DFT results

GGA-PBE run on InGaAl2O6 in R3 (remark: doubtful: it includes the strain energy of another functional's geometry) finished: E_form = -2.26 eV/atom
PET-MAD-S 1.6 (machine-learned potential) run on orthorhombic SnAu in Pnma finished: cell volume per atom = 22.3 A^3/atom [lab value: SnAu (P63/mmc): volume = 22.35 Å³/atom (diffraction)]
PBE+D3(BJ) run on InGaAl2P4 in P3m1 finished: E_form = -0.41 eV/atom
GGA-PBEsol run on rhombohedral Al2PAs in R3m, using the Ga2PAs cell parameters finished: computed band gap Eg = 1.26 eV
PBEsol+D3(BJ) run on 2H-zinc sulfide, ε_[11-20] = -1.2%, uniaxial finished: cell volume per atom = 19.0 A^3/atom [lab value: unstrained ZnS (P63mc): volume = 19.81 Å³/atom (diffraction)]
GGA-PBEsol run on C54-titanium disilicide, ε_[010] = +2%, uniaxial finished: electronic DOS in a window of about ±0.2 eV centered on the Fermi energy = 0.370 states/eV per atom, elastic strain energy = 4.974 meV/atom, stress along the uniaxial loading direction (positive for tension) = 6.175 GPa
GGA-PBE run on In7P5As2 in R3m, +1.5% biaxial strain in the (0001) plane finished: elastic strain energy = 4.417 meV/atom, average in-plane stress (σxx + σyy)/2 (tensile > 0) = 1.706 GPa
r²SCAN run on B1 magnesium sulfide finished: static dielectric constant = 14.5 [lab value: static permittivity = 11 (rock salt)]
GGA-PBEsol run on tetragonal Ni4CoSi10 in I4/m finished: electronic DOS in a window of about ±0.4 eV centered on the Fermi energy = 0.233 states/eV per atom
GGA-PBEsol run on calcite-type zinc carbonate, uniaxial strain ∥ [1-100]: +1.5%, transverse dimensions constant finished: ⟨dNN⟩ = 1.454 angstrom, smallest first-neighbour distance of zinc = 2.102 angstrom, maximum distance from Zn to its first-shell neighbors = 2.132 angstrom
PBE0 run on trigonal Al6N2As3Sb in P3m1, using the Ga6N2As3Sb cell parameters finished: computed band gap Eg = 0.00 eV
CHGNet 0.3.0 (machine-learned potential) run on tetragonal MoWO6 in P4cc, (100) plane strained biaxially by -1.5%, remaining dimensions unchanged finished: lowest optical-branch frequency at the BZ center (negative for an imaginary mode) = -175.9 cm⁻¹
GGA-PBE run on trigonal Cd4S3Se in P3m1 (remark: without LO-TO splitting) finished: maximum zone-center phonon frequency (no LO-TO splitting) = 277 cm⁻¹
SevenNet-l3i5 (machine-learned potential) run on cubic barium bismuthate in Pm-3m finished: total-energy difference E − E_C2/m = 19.82 meV/atom
PET-OMat-S+D3(BJ) (machine-learned potential) run on trigonal silicon disulfide in P3121 finished: lowest optical-branch frequency at the BZ center (negative for an imaginary mode) = 74.70 cm⁻¹
GGA-PBEsol run on NiCuIn3 in P3m1, -1% uniaxial strain along [1-100] finished: electronic DOS in a window of about ±0.2 eV centered on the Fermi energy = 0.227 states/eV per atom, elastic strain energy = 0.626 meV/atom, stress along the uniaxial loading direction (positive for tension) = -1.021 GPa